Q: What does DFT (PBE) give for ordered ZrS₁.₇₅Se₀.₂₅ (space group R3m)?
A: The hole effective mass (harmonic mean over directions) is 0.504 m₀, the Hill-averaged shear modulus GH is 26.13 GPa, the E_Hill is 64.04 GPa, the elastic tensor component C11 is 76.22 GPa and the elastic tensor component C12 is 21.02 GPa.

Q: What does DFT (PBEsol) give for MgSnO3 (space group R32)?
A: The hole effective mass (harmonic mean over directions) is 2.041 m₀.

Q: What does DFT (r2SCAN) give for a sheet of CrOBr?
A: The hole effective mass (harmonic mean over directions) is 0.822 m₀ and the largest on-site spin moment is 2.453 Bohr magnetons.

Q: What does DFT (PBEsol) give for ordered AlP₀.₇₅As₀.₂₅ (space group R3m) (+0.5% [112̄0] uniaxial strain)?
A: The hole effective mass (harmonic mean over directions) is 0.394 m₀, the strain energy Es is 0.182 meV per atom and the uniaxial normal stress (compression negative) is 0.585 GPa.

Q: What does DFT (PBE) give for Zr3TiO8 (space group P4/mmm)?
A: The hole effective mass (harmonic mean over directions) is 0.642 m₀.

Task: estimate the SCAN result for HfZr2Si3C6 (space group P31m) (on the lattice of HfTi2Si3C6) (remark: doubtful).
Answer: hole effective mass (harmonic mean over directions) 0.322 m₀

Task: estimate the DFT (r2SCAN) result for La₂Na₂Si₃O₁₀ (space group I4/mmm) (remark: doubtful).
Answer: hole effective mass (harmonic mean over directions) 1.284 m₀

Task: estimate the PW91 result for Ba2LaNbO6 (space group C2/m) (remark: doubtful).
Answer: hole effective mass (harmonic mean over directions) 1.596 m₀

Q: What does GFN1-xTB (tight binding) give for ordered W₀.₇₅Mo₀.₂₅SSe (space group Cm) ((100) biaxial strain, ε∥ = +1.6%, ε⊥ = 0)?
A: The hole effective mass (harmonic mean over directions) is 0.716 m₀, the strain energy Es is 5.821 meV per atom and the avg. in-plane stress (+ = tension) is 3.142 GPa.

Task: estimate the DFT (PBEsol) result for ScAl2GaO6 (space group R3).
Answer: hole effective mass (harmonic mean over directions) 1.685 m₀, Hill-averaged shear modulus GH 106.5 GPa, E_Hill 274.6 GPa, elastic tensor component C11 388.8 GPa and elastic tensor component C12 174.1 GPa

Task: estimate the DFT (PBE) result for a sheet of ordered Zn₀.₅Cd₀.₅PS₃.
Answer: hole effective mass (harmonic mean over directions) 0.703 m₀

Q: What does DFT (r2SCAN) give for c-ZrO₂?
A: The hole effective mass (harmonic mean over directions) is 0.720 m₀.

Q: What does DFT (PBE) give for cubic perovskite SnPbO₃ (remark: doubtful)?
A: The hole effective mass (harmonic mean over directions) is 1.485 m₀.

Task: estimate the DFT (PBE) result for Na₂CO₃ (space group C2/m) (biaxially strained by +0.75% in the (001) plane) (remark: doubtful).
Answer: hole effective mass (harmonic mean over directions) 3.262 m₀

Q: What does WC give for Pb3GeO5 (space group I4/mcm) (remark: doubtful)?
A: The hole effective mass (harmonic mean over directions) is 0.752 m₀.

Q: What does PBEsol+D3(BJ) give for Na3SbS4 (space group I-43m) (at 0.5 GPa)?
A: The hole effective mass (harmonic mean over directions) is 0.913 m₀.

Q: What does DFT (LDA) give for ordered MgSn₀.₂₅Ge₀.₂₅Si₀.₅O₃ (space group P1) (biaxially strained by -1% in the (100) plane) (remark: doubtful)?
A: The hole effective mass (harmonic mean over directions) is 4.029 m₀.

Task: estimate the DFT (PBEsol) result for ordered Cd₀.₂₅Mg₀.₇₅S₀.₆₂₅Se₀.₃₇₅ (space group P3m1) ((0001) biaxial strain, ε∥ = +3%, ε⊥ = 0).
Answer: hole effective mass (harmonic mean over directions) 0.444 m₀, strain energy Es 15.78 meV per atom and avg. in-plane stress (+ = tension) 3.368 GPa

Q: What does DFT (LDA) give for orthorhombic ZnSiN2 (space group Pna21) (at 5 GPa) (remark: doubtful)?
A: The hole effective mass (harmonic mean over directions) is 1.117 m₀.

Q: What does DFT (PBE) give for a sheet of Sn₃S₄Se₂ (+0.5% equibiaxial in-plane strain)?
A: The hole effective mass (harmonic mean over directions) is 0.473 m₀.

Q: What does DFT (PBEsol) give for SnC₃O₈ (space group C2) (remark: doubtful)?
A: The hole effective mass (harmonic mean over directions) is 3.549 m₀.

In the lab, ZnS (phase not stated) shows a hole mass of 0.59 m_e.
Task: estimate the DFT (PBE) result for 15R-ZnS (space group R3m).
Answer: hole effective mass (harmonic mean over directions) 0.408 m₀

Q: What does DFT (LDA) give for tetragonal GeS₂ (space group I4̄2d) (remark: doubtful)?
A: The hole effective mass (harmonic mean over directions) is 0.512 m₀.

Task: estimate the DFT (PBEsol) result for Al2InGaS6 (space group P-6m2) (remark: doubtful: the gap is so narrow that the bands may be inverted).
Answer: hole effective mass (harmonic mean over directions) 0.109 m₀

Task: estimate the PBE+D3(BJ) result for AgAlO2 (space group P63/mmc) (+1% biaxial strain in the (0001) plane) (remark: doubtful).
Answer: hole effective mass (harmonic mean over directions) 2.381 m₀

Q: What does rSCAN give for SnZrMg₂O₆ (space group Fm3̄m) (remark: doubtful)?
A: The hole effective mass (harmonic mean over directions) is 1.489 m₀.

Task: estimate the PBE+D3(BJ) result for ordered WS₁.₇₅Se₀.₂₅ (space group P3m1) (biaxially strained by -1% in the (0001) plane).
Answer: hole effective mass (harmonic mean over directions) 0.869 m₀, strain energy Es 3.406 meV per atom and avg. in-plane stress (+ = tension) -3.031 GPa

Task: estimate the DFT (PBEsol) result for HfAl₂MgO₆ (space group P4/mmm) (remark: doubtful).
Answer: hole effective mass (harmonic mean over directions) 1.789 m₀

As measured, AlCuO2 (R-3m) has a hole mass of 0.9 m_e (delafossite 3R, single crystal, in the basal plane, 300 K, ARPES).
Task: estimate the DFT (PBE) result for delafossite AlCuO₂ (space group R3̄m) (remark: doubtful).
Answer: hole effective mass (harmonic mean over directions) 2.634 m₀

Task: estimate the PW91 result for PbAl2ZrO6 (space group R32).
Answer: hole effective mass (harmonic mean over directions) 1.381 m₀

Task: estimate the DFT (PBE) result for ordered AlAs₀.₂Sb₀.₈ (space group Imm2).
Answer: hole effective mass (harmonic mean over directions) 0.313 m₀

Q: What does revPBE give for ScLaSi₂O₇ (space group C2) (remark: doubtful)?
A: The hole effective mass (harmonic mean over directions) is 2.024 m₀.